Crystal	Space group	Case	Method	Remark	Result	observed
RhIrMnHf	F$\bar{4}$3m, cubic	-	mBEEF	-	electronic density of states near the Fermi level (within about 0.2 eV) 0.311 states/eV per atom; average electron speed at the Fermi level 3.971 10⁵ m/s; spin polarisation near the Fermi level 2.55 %; maximum spin magnetic moment on a single atom 4.140 μ_B	-
ordered Ge$_{0.4}$Sn$_{0.6}$S$_{0.8}$Se$_{1.2}$	P3m1, trigonal	-	r2SCAN+D3(BJ)	doubtful: the gap is so narrow that the bands may be inverted	directionally averaged hole effective mass (harmonic mean) 0.527 m_e	-
Al$_9$WTi$_2$	Fmmm, orthorhombic	-	EAM (force field)	doubtful: it relaxed to a cell whose proportions differ from the given one's by over 8%; without LO-TO splitting	highest optical phonon frequency at Γ 299 cm⁻¹	-
Zr$_2$Hf$_2$P	P$\bar{3}$m1, trigonal	-	LDA	-	atomic volume 20.2 Å³ per atom	-
Zr5CN4	P-6m2	-	vdW-DF-cx	-	atomic volume 12.5 Å³ per atom	-
Bi2S2Se	Immm	-	WC	-	heat of formation -0.34 eV/atom	-
Rh$_2$Re	Immm, orthorhombic	-	PBEsol	-	atomic volume 13.8 Å³ per atom	-
IrRuTiMg	F$\bar{4}$3m, cubic	-	OFR2	-	atomic volume 14.4 Å³ per atom	-
ZnLiCsF$_6$	P312, trigonal	on the lattice of CsLiHgF6	r2SCAN+D3(BJ)-ATM	-	electronic density of states near the Fermi level (within about 0.2 eV) 1.189 states/eV per atom	-
ZrHf$_2$S$_4$Te$_2$	P3m1, trigonal	-	HSE03	-	computed band gap E$_g$ 0.00 eV	-
w-AlN	-	-	r2SCAN	-	computed band gap E$_g$ 4.94 eV	band gap = 6.1 eV (direct)
TiCsFrCl$_6$	F$\bar{4}$3m, cubic	-	BEEF-vdW	-	heat of formation -2.00 eV/atom	-
zinc-blende GaN	-	+2.4% biaxial strain in the (110) plane	LDA	-	elastic strain energy 16.07 meV atom⁻¹; ⟨σ$_∥$⟩ (tension positive) 9.368 GPa	-
CaSr$_2$F$_6$	Immm, orthorhombic	-	PBEsol	doubtful	directionally averaged hole effective mass (harmonic mean) 2.360 m_e	-
ordered TiS$_{0.4}$Se$_{1.2}$Te$_{0.4}$	P3m1, trigonal	+1% biaxial strain in the (0001) plane	r2SCAN+rVV10	-	a 3.591 Å; c 30.76 Å; mass per unit volume 4.992 g cm⁻³; average nearest-neighbor distance 2.549 Å; shortest Se–neighbor distance in the first coordination shell 2.519 Å; maximum first-shell bond length around selenium 2.585 Å	-
Ta$_2$Nb	Fd$\bar{3}$m, cubic	-	r2SCAN+D3(BJ)-ATM	-	atomic volume 18.6 Å³ per atom	-
NaLi2Sb	R3m	-	r2SCAN	-	atomic volume 25.0 Å³ per atom	-
AlZn$_2$Sc	P4/mmm, tetragonal	-	PBEsol	-	direction-averaged ρλ 8.660 10⁻¹⁶ Ω m²; in-plane ρ$_0$ × λ (⊥ c) 9.494 10⁻¹⁶ Ω m²; ρλ along the c-axis 7.366 10⁻¹⁶ Ω m²; VRH Poisson's ratio 0.247; polycrystalline longitudinal sound velocity 5.546 km s⁻¹; shear sound speed (polycrystalline) 3.213 km s⁻¹	-
ordered SnSSe$_{0.5}$Te$_{0.5}$	P3m1, trigonal	-	r2SCAN+rVV10	-	electronic density of states near the Fermi level (within about 0.2 eV) 0.190 states/eV per atom	-
BiSBr	P2$_1$/m, monoclinic	-	HSE06+D3	-	atomic volume 32.0 Å³ per atom	BiSBr (Pnma): volume = 26.00 Å³/atom (diffraction)
Ga$_2$CoY	Cmcm, orthorhombic	-	r2SCAN	-	atomic volume 17.1 Å³ per atom	-
In$_3$BN$_3$P	P3m1, trigonal	-	PBEsol	-	lowest Γ-point phonon frequency excluding acoustic modes (imaginary reported as negative) 57.69 cm⁻¹	-
ordered Mg$_{0.75}$Zn$_{0.25}$O	Cmmm, orthorhombic	+2% biaxial strain in the (001) plane, other dimensions held	r2SCAN	-	average nearest-neighbor distance 2.123 Å; shortest O–neighbor distance in the first coordination shell 2.108 Å; maximum first-shell bond length around oxygen 2.176 Å	-
Ca6S5	C2/m	-	PET-MAD-S 1.6+D3(BJ) (machine-learned potential)	without LO-TO splitting	highest optical phonon frequency at Γ 266 cm⁻¹	-